Calculated properties

Co₆LiZnGa₄ (space group I4/mmm), (100) plane strained biaxially by +0.5%
functional: SG4
theoretical VBM–CBM gap: 0.00 eV

NbIrGe (space group P4̄2m)
functional: DFT (PBEsol)
second-order elastic constant C33: 268.9 GPa
second-order elastic constant C44: 64.55 GPa
Poisson's ratio (Hill): 0.345
polycrystalline longitudinal sound velocity: 5.026 km s⁻¹
transverse acoustic velocity v_T in polycrystalline form: 2.447 km s⁻¹
Debye temperature from elastic constants: 312.3 K

Sr2Bi2O2Se3 (space group C2/m), +1.5% biaxial strain in the (001) plane
functional: hybrid DFT (HSE06)
longest Sr–neighbour distance in the first coordination sphere: 2.487 Å
strain along the (001) plane normal: -0.884 %

SnPb₅O₈ (space group P1̄)
functional: rev-vdW-DF2
onset energy of strong light absorption (abs. coeff. 10/μm): 2.514 eV
reflectivity R(λ = 589 nm): 23.33 %
RI at 589 nm: 2.869
k (589 nm): 0.000
RI at 193 nm: 1.596
k (193 nm): 1.395

Pt5Mn (space group P4/mmm)
functional: DFT (PBEsol)
remark: not the ground state
D(E) averaged from about 0.2 eV below to about 0.2 eV above E_F: 1.335 states/eV per atom
spin polarisation near the Fermi level: 19.57 %
Hill-averaged shear modulus G_H: 77.35 GPa
E_VRH: 209.9 GPa
second-order elastic constant C11: 392.3 GPa
second-order elastic constant C12: 141.8 GPa

NaSr₃Pd (space group I4mm)
functional: DFT (PBEsol)
volume: 41.3 Å³/atom

Ta2Ag9Ni (space group P4/mmm)
functional: DFT (r2SCAN)
remark: doubtful
volume: 17.0 Å³/atom

Pd2Pt2Al (space group I4/mmm)
functional: hybrid DFT (HSE06)
D(E) averaged from about 0.2 eV below to about 0.2 eV above E_F: 0.414 states/eV per atom

PbO (space group P63mc)
functional: hybrid DFT (HSE06)
theoretical lowest direct band-gap energy E_dir: 2.208 eV
experiment: PbO (P4/nmm): smallest direct gap 2.84 eV (300 K, optical absorption)

B₅AlN₄P₂ (space group R3), (0001) plane strained biaxially by +0.5%
functional: rSCAN
volume: 9.0 Å³/atom

ordered Na₀.₅Li₀.₅RuSe₃ (space group C2)
functional: MACE-MPA-0 (machine-learned potential)
Hill-averaged shear modulus G_H: 13.10 GPa
E_VRH: 34.80 GPa
Poisson's ratio (Hill): 0.328
polycrystalline longitudinal sound velocity: 3.063 km s⁻¹
transverse acoustic velocity v_T in polycrystalline form: 1.549 km s⁻¹
Debye temperature from elastic constants: 186.0 K

C₁₂H₁₄MnN₄O₁₄ (space group P1̄), at p = 1.5 GPa
functional: rVV10
remark: doubtful
min. optical phonon freq. at Γ (imag. as negative): 69.21 cm⁻¹